Computed values

Compound & Symmetry & Case & observed & Method & Remark & Result \\
\hline
C3GeSi4 & Cm, monoclinic & - & - & r2SCAN+SOC & - & electronic DOS in a window of about ±0.4 eV centered on the Fermi energy 0.149 states/eV per atom \\
InGa4AlAs6 & P3m1 & - & - & PET-MAD-S 1.6 (machine-learned potential) & without LO-TO splitting & highest phonon wavenumber at q = 0 (without LO–TO splitting) 373 cm⁻¹ \\
FeRuSnZr & F-43m, cubic & uniaxial [110] strain of +2.4% & - & DFT-HSE06 & - & calculated bandgap energy 1.08 eV \\
AsBaHMg & P3m1, trigonal & - & - & DFT-r2SCAN & - & hole effective mass mh* harmonically averaged over directions 0.607 m_0 \\
C2Hf5Zr & C2/m, monoclinic & - & - & optB88-vdW & doubtful: it includes the strain energy of another functional's geometry & formation energy -0.47 eV/atom \\
HgScAu2Si2 & P-6m2 & - & - & PET-OMAD-S (machine-learned potential) & - & average volume per atom 17.8 Å³ per atom \\
BrClCs2 & P4/mmm, tetragonal & - & - & DFT-PBEsol & without LO-TO splitting & highest phonon wavenumber at q = 0 (without LO–TO splitting) 88 cm⁻¹ \\
AlBN2 & P-4m2 & - & - & r2SCAN-L & - & average volume per atom 8.1 Å³ per atom \\
Cl6InLuTl2 & R3, rhombohedral & - & - & DD-PBE0 & - & calculated minimum vertical band gap 5.134 eV \\
GaIn3S3Se & Pm, monoclinic & -1% isotropic strain within the (001) plane & - & DFT-r2SCAN & - & average volume per atom 24.3 Å³ per atom \\
La2LiNbO6 & P21/c, monoclinic & (001) biaxial strain, ε∥ = +1%, ε⊥ = 0 & - & DFT-r2SCAN & - & frequency of the lowest Γ-point optical mode (negative values denote imaginary frequencies) 62.15 cm⁻¹; mean high-frequency relative permittivity 4.550; long-wavelength index of refraction (isotropic average) 2.133 \\
TiRhP & F-43m & - & - & DFT-r2SCAN & - & frequency of the lowest Γ-point optical mode (negative values denote imaginary frequencies) 277.1 cm⁻¹; mean κ_lat (T = 300 K) 32.02 W/m·K; Tr(κL)/3 at 300 K with zero isotopic mass variance 32.67 W/m·K \\
Lu2OSeF2 & R-3m & - & - & DFT-PBEsol & - & elastic constant C13 67.71 GPa; elastic constant C33 206.9 GPa; elastic constant C44 63.60 GPa; ν (Hill average) 0.294; polycrystalline longitudinal sound velocity 4.676 km/s; vt (polycrystal) 2.526 km/s \\
Al3Ni5 & Cmmm, orthorhombic & +1% isotropic strain within the (010) plane & - & EAM (force field) & - & average volume per atom 11.3 Å³ per atom \\
CsRb2NbSe3Te & Cm & - & - & MS0 & - & average volume per atom 40.9 Å³ per atom \\
Y3ZnAl2 & P4/mmm & on the lattice of Sc3ZnAl2 & - & DFT-PBEsol & - & c-axis resistivity–mean free path product 28.98 10⁻¹⁶ Ω m² \\
LaPtSbO6 & P312 & +1.6% biaxial strain in the (0001) plane, other dimensions held & - & DFT-r2SCAN & - & frequency of the lowest Γ-point optical mode (negative values denote imaginary frequencies) 111.3 cm⁻¹; mean high-frequency relative permittivity 4.588; long-wavelength index of refraction (isotropic average) 2.142; optical birefringence (extraordinary minus ordinary) -0.245 \\
TaZr4TiN6 & P4mm & - & - & DFT-PBEsol & without LO-TO splitting & highest phonon wavenumber at q = 0 (without LO–TO splitting) 635 cm⁻¹ \\
BaCaCu2Si2 & P-3m1, trigonal & - & - & N12 & doubtful: it relaxed to a cell whose proportions differ from the given one's by over 8% & average volume per atom 21.1 Å³ per atom \\
HfS2 & Pca21, orthorhombic & - & - & MACE-MPA-0 (machine-learned potential) & - & frequency of the lowest Γ-point optical mode (negative values denote imaginary frequencies) 53.14 cm⁻¹ \\
NbNi2O7P & Cm, monoclinic & - & - & DFT-HSE06 & not the ground state; without LO-TO splitting & highest phonon wavenumber at q = 0 (without LO–TO splitting) 1102 cm⁻¹ \\
Ag2Se4SiZn & Pc, monoclinic & - & - & PET-OMAD-S (machine-learned potential) & - & average volume per atom 23.5 Å³ per atom \\
AgAuPtY & I-4m2, tetragonal & uniaxial [001] strain of +0.5% & - & DFT-PBEsol & - & frequency of the lowest Γ-point optical mode (negative values denote imaginary frequencies) 93.41 cm⁻¹ \\
ScSb2Se2S2Br & C2/m & -2% uniaxial strain along [010] & - & r2SCAN+D3(BJ) & without LO-TO splitting & highest phonon wavenumber at q = 0 (without LO–TO splitting) 304 cm⁻¹ \\
I4KRb2Tl & P2/m, monoclinic & uniaxial [100] strain of +1.2% & - & rev-vdW-DF2 & - & elastic strain energy 0.196 meV per atom; axial stress under uniaxial loading (tensile positive) 0.114 GPa \\
NiAs-type NbS & - & - & volume = 15.42 Å³/atom (diffraction) & rSCAN & - & average volume per atom 15.5 Å³ per atom \\
As5Ga3In4N2 & R3m, rhombohedral & - & - & DFT-PBEsol & - & average volume per atom 22.3 Å³ per atom \\
HRbS & P21/m, monoclinic & - & - & DFT-HSE06 & - & calculated bandgap energy 4.24 eV \\
K2Na2O4Sn & C2/m, monoclinic & at the lattice parameters of K2Na2PbO4 & - & SevenNet-l3i5+D3(BJ) (machine-learned potential) & without LO-TO splitting & highest phonon wavenumber at q = 0 (without LO–TO splitting) 480 cm⁻¹ \\
TiWRu4Al2 & P4/mmm & - & - & DFT-PBEsol & doubtful & phonon contribution to the basal-plane electrical resistivity at 300 K 26.23 uOhm cm; ρph(300 K) along c 23.33 uOhm cm; λ 0.095; conduction-electron mean free path at 300 K 26.20 nm \\
DyCu4In & F-43m & - & - & DFT-PBEsol & - & average volume per atom 15.1 Å³ per atom \\
Ba4GeP & P4/mmm & - & - & DFT-HSE06 & - & electronic DOS in a window of about ±0.2 eV centered on the Fermi energy 0.546 states/eV per atom \\